Calculations on Sr2CoO3F (space group P4/nmm, No. 129) with DFT (PBE) yield a largest atomic moment of 2.00 μB, a magnetisation of 0.00 T, a size of the spin polarisation at Fermi level of 0.0 % and a lead of parallel spins over the best other order of -81 meV per magnetic atom. When Sr2CoO3F (alloy, I4/mmm) is measured, the ordered moment is 3.18 μB (for Co, 3 K, neutron powder diffraction). Calculations on NaFeF6 (space group R-3, No. 148) with r2SCAN+U (remark: the magnetic order is undecided) yield a largest atomic moment of 2.50 μB, a magnetisation of 0.33 T and a lead of parallel spins over the best other order of 0.0 meV per magnetic atom. With r2SCAN+U, we obtain for AgCoF3 (space group R-3c, No. 167) a largest atomic moment of 2.64 μB, a magnetisation of 0.00 T and a lead of parallel spins over the best other order of -34 meV per magnetic atom. Calculations on Ni3MnFe2O8 (space group R-3m, No. 166) with r2SCAN meta-GGA yield a largest atomic moment of 3.50 μB, a magnetisation of 0.08 T and a lead of parallel spins over the best other order of -211 meV per magnetic atom. Calculations on Lu12Ni5Pd2 (space group Imm2, No. 44) with r2SCAN meta-GGA yield a largest atomic moment of 0.11 μB, a magnetisation of 0.10 T, a size of the spin polarisation at Fermi level of 3 % and a lead of parallel spins over the best other order of 8 meV per magnetic atom. Calculations on MnO(OH) (space group Cm, No. 8) with DFT-LDA yield a largest atomic moment of 2.89 μB, a magnetisation of 0.00 T and a lead of parallel spins over the best other order of -177 meV per magnetic atom. With r2SCAN+U, we obtain for quadruple perovskite YCu3Fe4O12 (space group Im-3) a largest atomic moment of 3.90 μB, a magnetisation of 0.00 T and a lead of parallel spins over the best other order of -199 meV per magnetic atom. Calculations on Sr2MnP2 (space group Ibam) with r2SCAN meta-GGA yield a largest atomic moment of 3.84 μB, a magnetisation of 0.00 T and a lead of parallel spins over the best other order of -264 meV per magnetic atom.